| formula | space group | system | theory | remark | atomic volume [Å3/atom] | experiment |
|---|---|---|---|---|---|---|
| VTiC2 | P4/mmm | - | PBE | - | 10 | - |
| NaFeAs | P4/nmm | +1% uniaxial strain along [001] | PBE | doubtful | 18 | - |
| NbPb2ScO6 | Amm2 | - | MACE-MPA-0 (machine-learned potential) | - | 15 | - |
| B2 ZrCu | - | - | EAM (force field) | - | 17 | - |
| rocksalt ZnO | Fm-3m | - | PET-MAD-S 1.6 (machine-learned potential) | - | 10 | ZnO (P63mc): volume 11.80 Å³/atom (diffraction) |
| ordered Ge0.5Si0.5O2 | Cmmm | uniaxially strained by +1.6% along [100] | PBE+D3 | - | 9 | - |
| MgS2 | R-3m | - | PBE | - | 21 | - |
| RhNi5Al6 | P4/mmm | - | LDA | - | 12 | - |
| YSc2Al2N5 | R-3m | - | PBE | - | 11 | - |
| NbSiC2 | P3m1 | - | PBEsol | - | 12 | - |
| zincblende BiGa | - | uniaxially strained by +0.8% along [001] | PET-OMat-S (machine-learned potential) | - | 34 | - |
| LiAsSe2 | C2/m | started as C2/m | PBE+D3 | - | 21 | LiAsSe2 (Cc): volume 21.74 Å³/atom (100 K, diffraction) |